* Cu2InGaTe2Se2 in C2, electrons: HSE06 + SOC Seebeck coefficient at 300 K (doping 1e+18 per cm³) -207 μV/K, Seebeck coefficient at 300 K (doping 1e+19 per cm³) -66 μV/K, Seebeck coefficient at 300 K (doping 1e+20 per cm³) -37 μV/K
* VMoF6 in R-3: r2SCAN+U and HSE06 highest polar longitudinal frequency 658 cm-1
* Li2HfO3 (lithium hafnate) in C2/c, conduction electrons: r2SCAN + SOC Seebeck coefficient at 300 K (doping 1e+18 per cm³) -478 μV/K, Seebeck coefficient at 300 K (doping 1e+19 per cm³) -283 μV/K, Seebeck coefficient at 300 K (doping 1e+20 per cm³) -118 μV/K, Seebeck coefficient at 300 K (doping 1e+21 per cm³) -56 μV/K
* BaSm2Se4 in Pnma: r2SCAN and r2SCAN+rVV10 electronic permittivity 6.37, ionic permittivity 9.23, refractive index 2.52, birefringence 0.083, reflectance below the gap 0.187, electronic polarisability 31.9 Å³ per formula unit
* Cs3Ti2Br9 in Cmc2_1: r2SCAN+U+rVV10 mean phonon frequency (Cs) 51 cm-1, mean phonon frequency (Ti) 211 cm-1, mean phonon frequency (Br) 99 cm-1
* Zn(OH)2 in P212121: r2SCAN meta-GGA volume 10.5 Å³/atom [observed: volume 10.69 Å³/atom (diffraction)]
* LaInTe2 in Amm2: r2SCAN+rVV10 and r2SCAN mean electronic permittivity 19.37
* CaMnSnO4 in Imma: r2SCAN+U (remark: without LO-TO splitting) highest zone-center phonon 632 cm-1